Q: What does PBEsol give for CoNi6Sb (P4/mmm)?
A: The volume is 11 Å³ per atom.

Task: estimate the EAM (force field) result for rhombohedral Co3Ag2Cu2 (R3m, rhombohedral).
Answer: volume 13 Å³ per atom

Q: What does HSE06 give for monoclinic LaY5C3Se3 (Cm, monoclinic)?
A: The volume is 21 Å³ per atom.

Q: What does PET-OMAD-S+D3(BJ) (machine-learned potential) give for GaAlSb2 (I-42d)?
A: The volume is 28 Å³ per atom.

Task: estimate the HSE06 result for orthorhombic ordered Al0.75In0.25N (Amm2, orthorhombic).
Answer: volume 12 Å³ per atom

Task: estimate the PBEsol result for tetragonal PtRu3Al4 (P4/mmm, tetragonal).
Answer: volume 13 Å³ per atom

Task: estimate the WC result for orthorhombic ordered MoAs0.5P0.5 (Pmc21, orthorhombic).
Answer: volume 15 Å³ per atom

Q: What does MACE-MPA-0 (machine-learned potential) give for Y6AsSb5 (C2/m)?
A: The volume is 29 Å³ per atom.

Q: What does PET-OMAD-S (machine-learned potential) give for tetragonal Ba3Mg2 (P4/mmm, tetragonal)?
A: The volume is 43 Å³ per atom.

Task: estimate the PET-OMat-S (machine-learned potential) result for tetragonal NiCuTe (P4/nmm, tetragonal).
Answer: volume 16 Å³ per atom

Task: estimate the MACE-MPA-0 (machine-learned potential) result for Sc3URe8 (P3m1).
Answer: volume 18 Å³ per atom

Task: estimate the r²SCAN result for PbSnMgSe3 (C2).
Answer: volume 26 Å³ per atom

Q: What does r²SCAN give for hexagonal Ti6ZnTe2 (P-62m, hexagonal)?
A: The volume is 18 Å³ per atom.

Q: What does r²SCAN give for monoclinic Ni2CuAuTe8 (C2/m, monoclinic)?
A: The volume is 25 Å³ per atom.

Task: estimate the rev-vdW-DF2 result for rhombohedral TaSSe (R3m, rhombohedral).
Answer: volume 21 Å³ per atom

Q: What does HSE06 give for orthorhombic BaSrMgZnN (Pmmm, orthorhombic)?
A: The volume is 26 Å³ per atom.

Task: estimate the HSE12 result for trigonal CoPdSb2 (P-3m1, trigonal).
Answer: volume 18 Å³ per atom

Task: estimate the r²SCAN result for monoclinic In2ZrTe3 (C2/m, monoclinic).
Answer: volume 32 Å³ per atom

Task: estimate the HSE06 result for BeCd2ZnTe4 (Cm).
Answer: volume 30 Å³ per atom

Task: estimate the PBEsol result for cubic Sr2Ir (Fm-3m, cubic).
Answer: volume 30 Å³ per atom

Task: estimate the SG4 result for Ba4Ga6Al8SiGe (I-42m).
Answer: volume 22 Å³ per atom

Q: What does PBEsol give for monoclinic Al4N3P (Pm, monoclinic)?
A: The volume is 12 Å³ per atom.

Task: estimate the PET-MAD-S 1.6 (machine-learned potential) result for trigonal Pt4Cu3AgBi8 (P-3m1, trigonal).
Answer: volume 23 Å³ per atom

Task: estimate the mBEEF result for monoclinic ordered ZnSiAs1.5P0.5 (C2, monoclinic).
Answer: volume 21 Å³ per atom

Q: What does SevenNet-l3i5 (machine-learned potential) give for rhombohedral CsInF3 (R-3, rhombohedral)?
A: The volume is 22 Å³ per atom.

Q: What does PET-MAD-S 1.6 (machine-learned potential) give for orthorhombic ordered Hf0.5Zr0.5InN2 (Imma, orthorhombic)?
A: The volume is 12 Å³ per atom.

Q: What does r²SCAN give for monoclinic SnBiSe3 (P21/m, monoclinic)?
A: The volume is 29 Å³ per atom.

Experimentally, Sr3V2O8 (R-3m) has a volume of 14.10 Å³/atom (diffraction).
Task: estimate the PET-OMAD-S+D3(BJ) (machine-learned potential) result for palmierite-type Sr3V2O8.
Answer: volume 13 Å³ per atom

Experiment gives MnRhSb (F-43m) a volume of 19.34 Å³/atom (diffraction).
Task: estimate the r²SCAN result for C1b MnRhSb.
Answer: volume 19 Å³ per atom

Experiment gives CaTiF6 (R-3m) a volume of 16.99 Å³/atom (diffraction).
Q: What does r²SCAN+rVV10 give for CaTiF6 (C2/m)?
A: The volume is 17 Å³ per atom.

Q: What does r²SCAN give for orthorhombic Hf4RhPd (Cmmm, orthorhombic)?
A: The volume is 19 Å³ per atom.

Task: estimate the MACE-MPA-0 (machine-learned potential) result for tetragonal ordered HfTa0.75Nb0.25N (I4mm, tetragonal).
Answer: volume 14 Å³ per atom